According to DFT (LDA), ScMg3 (No. 221) has a volume of 22 Å³ per atom.
According to DFT (r2SCAN), K5Mo3Re8O31 (Amm2) has a volume of 12 Å³ per atom.
According to DFT (r2SCAN), Sr2Rh5B4 (No. 69) has a volume of 14 Å³ per atom. Measurements on it find a volume of 14.64 Å³/atom (diffraction).
At the DFT (r2SCAN) level, Y2NiSi2 (C2/m) shows a volume of 19 Å³ per atom.